Calculated properties

Compound & Space group & System & Functional & Remark & Ionization potential (IP) [eV] & observed \\
\hline
Ge1 Mg1 P2 & #33 & (010) slab, 16.3 Å thick & PBE+D3(BJ) & - & 5.24 & - \\
wurtzite InP & - & (101̄0) slab, 3.6 Å thick & HSE06@PBE & - & 5.74 & InP (F-43m): ionisation energy 5.7 eV (sum of gap and electron affinity) \\
chalcopyrite CuInSe₂ & - & (110) slab, 4.2 Å thick & PBE+D3(BJ) & - & 5.21 & CuInSe2 (I-42d): ionisation energy 5.65 eV (single crystal, (011) face, photoelectron spectroscopy) \\
Al1 Ga1 In2 Sb4 & #8 & (010) slab, 4.5 Å thick & DFT-PBE & - & 4.88 & - \\
orthorhombic InS & - & (001) slab, 3.9 Å thick & r2SCAN+D4 & - & 5.74 & - \\
NbS2Cl2 & C2/m & sheet, 2 layers & DFT (LDA) & - & 5.73 & - \\
rutile-type ZnF₂ & - & (110) slab, 10.0 Å thick & HSE06@PBE & - & 10.09 & - \\
Hg4CdSeTe4 & R3m & (11-20) surface, 4.6 Å film & DFT-PBEsol & - & 5.12 & - \\
Nb1 O5 Ta1 & #11 & (010) slab, 9.6 Å thick & DFT-r2SCAN & - & 6.47 & - \\
rocksalt AgCl & #225 & (001) slab, 11.2 Å thick & RPBE & - & 5.49 & AgCl (Fm-3m): ionisation energy 7.55 eV (UPS) \\
ordered Sc₀.₅In₀.₅N & #123 & (110) slab, 4.6 Å thick & DFT-r2SCAN & - & 3.86 & - \\
tetragonal LaVO₄ & - & (100) slab, 3.8 Å thick & DFT-r2SCAN & - & 7.11 & - \\
Bi1 Ge1 Sb1 Te4 & #160 & two-dimensional (2D) nanosheet, 2 ML & vdW-DF & doubtful & 5.20 & - \\
Al1 Ga2 N3 & #71 & (010) slab, 6.2 Å thick & DFT (LDA) & - & 4.76 & - \\
N2 Sc1 Y1 & #123 & (110) slab, 7.1 Å thick & WC & - & 2.97 & - \\
Al2 As3 Ga3 Sb2 & #160 & (112̄0) slab, 4.1 Å thick & DFT-PBEsol & - & 5.22 & - \\
antifluorite Li₂S & #225 & (111) slab, 16.5 Å thick & revPBE+D3(BJ) & - & 4.61 & - \\
Pb2 Se1 Sn1 Te2 & #44 & (100) slab, 4.4 Å thick & DFT-HSE06 & - & 4.73 & - \\
C1 K1 N1 S1 & #57 & (010) slab, 16.4 Å thick & r2SCAN+rVV10 & - & 6.19 & - \\
anti-PbCl2-type Rb₂S & - & (010) slab, 10.1 Å thick & PBE+D3 & - & 2.31 & - \\
As4 Sr3 & #43 & (010) slab, 13.3 Å thick & DFT-r2SCAN & - & 3.48 & - \\
MoS2 & - & neutral Mo vacancy in a sheet, 36-atom cell & DFT-PBE & - & 5.68 & - \\
Ge1 Pt1 S2 Se2 & - & two-dimensional (2D) nanosheet & DFT-PBE & - & 5.80 & - \\
diamond cubic Si & - & (001) slab, H-capped slab of thickness 8.2 Å & DFT-r2SCAN & - & 5.31 & - \\